crystal	symmetry	system	measured	theory	remark	average volume per atom [Å³/atom]
Hf2TiN3	P-3m1	-	-	PBEsol	-	10.7
AlB2-type yttrium diboride	-	-	volume = 11.98 Å³/atom (diffraction)	LDA	-	11.6
cuprite cuprous oxide	-	ε$_{biax}$ = +0.5% in the (001) plane	unstrained Cu2O (Pn-3m): volume = 12.96 Å³/atom (diffraction)	LDA	-	12.4
CsCl-type ruthenium aluminide	-	ε$_{biax}$ = -0.75% in the (111) plane	unstrained RuAl (Pm-3m): volume = 13.39 Å³/atom (diffraction)	PBEsol	-	13.0
zinc-blende ZnSe	#216	-	volume = 22.55 Å³/atom (diffraction)	PET-OMat-S (machine-learned potential)	-	23.6
tetragonal diplatinum silicide	#139	external pressure of 6 GPa	Pt2Si (I4/mmm) at ambient pressure: volume = 15.49 Å³/atom (diffraction)	RPBE	-	15.6
rhombohedral BGaP$_2$	#160	+3% axial strain in the [11$\bar{2}$0] direction	-	PET-MAD-S 1.6 (machine-learned potential)	-	16.0
cubic zinc oxide	#216	-	ZnO (P63mc): volume = 11.80 Å³/atom (diffraction)	LDA	-	11.4
rhombohedral LuRbTe$_2$	#166	-	-	PBEsol	-	34.9
rhombohedral ordered Ga$_{0.25}$In$_{0.75}$N	#166	-	-	PBEsol	-	11.8
AlB2-type scandium diboride	-	-	volume = 10.08 Å³/atom (diffraction)	PET-OMAD-S (machine-learned potential)	-	9.8
B2 cesium bromide	-	-	-	PET-OMAD-S (machine-learned potential)	-	38.1
cubic HfIr$_3$	#221	ε$_{biax}$ = -1.2% in the (001) plane	unstrained HfIr3 (Pm-3m): volume = 15.23 Å³/atom (diffraction)	PBEsol	-	14.9
hexagonal ordered Mo$_{0.5}$W$_{0.5}$N	#187	-	-	PET-OMat-S (machine-learned potential)	-	10.3
B1 silver chloride	-	external pressure of 2 GPa	AgCl (Fm-3m) at ambient pressure: volume = 21.33 Å³/atom (diffraction)	r2SCAN	-	20.5
rock-salt ScN	Fm-3m	+1% uniaxial strain along [001]	unstrained ScN (Fm-3m): volume = 11.46 Å³/atom (diffraction)	PET-OMAD-S (machine-learned potential)	-	11.2
zinc-blende gallium arsenide	#216	-	volume = 22.59 Å³/atom (diffraction)	PBE	-	23.8
rutile SnO2	P42/mnm	-1% biaxial strain in the (001) plane	unstrained SnO2 (P42/mnm): volume = 11.91 Å³/atom (diffraction)	AM05+SOC	-	12.1
3C-gallium phosphide	-	-	volume = 20.24 Å³/atom (diffraction)	PBEsol	-	20.1
cubic sodium sulfide	-	ε$_{biax}$ = +2% in the (001) plane	unstrained Na2S (Fm-3m): volume = 23.39 Å³/atom (diffraction)	PBEsol	-	23.5
L12 InPt$_3$	-	-	volume = 15.86 Å³/atom (diffraction)	PET-OMat-S (machine-learned potential)	-	16.6
cubic cadmium selenide	#216	external pressure of 1 GPa	CdSe (P63mc) at ambient pressure: volume = 28.05 Å³/atom (diffraction)	Stillinger-Weber (force field)	-	27.2
tetragonal ordered Hf$_{0.5}$Zr$_{0.5}$C	#123	-	-	PET-OMat-S (machine-learned potential)	-	12.8
cubic aluminum	#225	ε$_{biax}$ = +0.5% in the (110) plane	unstrained Al (Fm-3m): volume = 16.60 Å³/atom (diffraction)	PBEsol	doubtful: the k-mesh, or the interpolation on it, may be too coarse	16.2
cubic zinc telluride	#216	ε$_{biax}$ = -1% in the (001) plane	unstrained ZnTe (F-43m): volume = 28.22 Å³/atom (diffraction)	PET-OMAD-S (machine-learned potential)	-	27.8
bcc tantalum	-	-	volume = 18.06 Å³/atom (diffraction)	PBE	-	18.3
rhombohedral LaOF	R-3m	-	volume = 15.96 Å³/atom (diffraction)	PET-MAD-S 1.6 (machine-learned potential)	-	15.9
half-Heusler niobium iron antimonide	-	-	-	LDA	-	16.7
CdAs2O6	P-31m	-	volume = 10.91 Å³/atom (293 K, diffraction)	PET-OMat-S (machine-learned potential)	-	11.6
cubic CMgNi$_3$	#221	ε$_{biax}$ = +1% in the (001) plane	-	PBE	-	11.3
face-centered cubic rhenium	-	-	Re (P63/mmc): volume = 14.71 Å³/atom (diffraction)	LDA	-	14.4
matlockite-type BaFI	#129	-	volume = 28.74 Å³/atom (diffraction)	PET-OMAD-S (machine-learned potential)	-	28.0